DFT results

MgSiN$_{2}$ (space group R3m, no. 160), point defect C$_\text{N}$ (4-fold site), x_C = 12.5% / DFT-PBEsol / a: 3.072 Å / c: 16.18 Å / ⟨d$_{NN}$⟩ at the dopant site: 1.721 Å / volume change per atom: 1.530 %
MnPS$_{3}$ (space group C2/m, no. 12) / r2SCAN+rVV10 (remark: not the ground state) / a: 6.050 Å / cell parameter along the b axis: 10.48 Å / c: 6.788 Å / density ρ: 2.940 g/cm^3 / ⟨d$_{NN}$⟩: 2.147 Å / lattice parameter β (conventional cell): 107.1 deg; vs expt.: a = 6.078, b = 10.533, c = 6.789 Å (monoclinic layered, single crystal, single-crystal XRD, on the paper's own axes)
NaGdO$_{2}$ (space group I4$_{1}$/amd, no. 141) / DFT-PBE / a: 4.680 Å / c: 10.62 Å / density ρ: 6.059 g/cm^3 / ⟨d$_{NN}$⟩: 2.343 Å / minimum interatomic distance: 2.337 Å; vs expt.: a = 4.661, c = 10.519 Å (diffraction)
InAl$_{2}$Sb$_{3}$ (space group P3m1, no. 156) / DFT-r2SCAN / a: 4.457 Å / c: 10.93 Å / density ρ: 4.715 g/cm^3 / ⟨d$_{NN}$⟩: 2.698 Å / minimum interatomic distance: 2.665 Å
Ta$_{3}$NbS$_{7}$Se (space group P3m1, no. 156), point defect I$_\text{Se}$, 1 in every 4 substituted / PBE+D3(BJ) / a: 3.324 Å / c: 23.81 Å / average nearest-neighbor distance at the 3-coordinate dopant site: 2.821 Å / volume change per atom: 1.687 %
W5Ge3 (space group P63/mcm) / DFT-PBEsol / a: 7.365 Å / c: 5.144 Å
Cd$_{2}$Zn$_{3}$S$_{4}$Se (space group R3m, no. 160) / DFT-PBE / a: 4.019 Å / c: 49.69 Å / density ρ: 4.502 g/cm^3 / ⟨d$_{NN}$⟩: 2.432 Å / minimum interatomic distance: 2.350 Å
MnSe (space group R-3m), P substituting for Se, 1 in 14 / DFT-PBEsol / a: 3.726 Å / c: 9.021 Å / average nearest-neighbor distance at the 6-coordinate dopant site: 2.382 Å / volume change per atom: -2.724 %
BiSb$_{5}$Se$_{3}$Te$_{6}$ (space group P1, no. 1), point defect Cd$_\text{Sb}$ (site 5 of 5), 1 in every 10 substituted / r2SCAN+rVV10 / a: 4.203 Å / cell parameter along the b axis: 11.11 Å / c: 11.23 Å / average nearest-neighbor distance at the 6-coordinate dopant site: 2.951 Å / volume change per atom: -1.434 %
Al$_{3}$As$_{2}$Sb (space group Imm2, no. 44) / DFT-PBEsol / a: 4.128 Å / cell parameter along the b axis: 12.38 Å / c: 5.832 Å / density ρ: 3.929 g/cm^3 / ⟨d$_{NN}$⟩: 2.490 Å / minimum interatomic distance: 2.463 Å
Sr$_{2}$NCl (space group R$\bar{3}$m, no. 166) / DFT-PBE / a: 3.915 Å / c: 21.33 Å; vs expt.: a = 3.889, c = 20.898 Å (diffraction)
S (space group P3$_{2}$21, no. 154) / DFT-PBE / a: 4.972 Å / c: 4.423 Å
HfNbSi2O8 (space group I-4m2), In substituting for Si (site 1 of 2), 1 in 6 / DFT-PBE / a: 6.618 Å / c: 6.170 Å / average nearest-neighbor distance at the 4-coordinate dopant site: 1.964 Å / volume change per atom: 3.268 %
PtSeTe (space group P3m1, no. 156), point defect Sb$_\text{Te}$, x_Sb = 16.7% / DFT-PBEsol / a: 3.909 Å / c: 4.935 Å / average nearest-neighbor distance at the 3-coordinate dopant site: 2.653 Å / volume change per atom: -0.303 %
hcp Ag / DFT-PBEsol / a: 2.870 Å / c: 4.678 Å; vs expt.: a = 2.93, c = 4.79 Å (diffraction)
CdZn$_{3}$Se$_{4}$ (space group Pmm2, no. 25), point defect I$_\text{Se}$ (next to 4 Zn), +1.2% (100) biaxial strain ({110} of the parent cubic lattice), 1 out of 16 replaced / DFT-PBE / a: 4.163 Å / cell parameter along the b axis: 8.386 Å / c: 5.931 Å / average nearest-neighbor distance at the 4-coordinate dopant site: 2.889 Å / volume change per atom: 2.128 %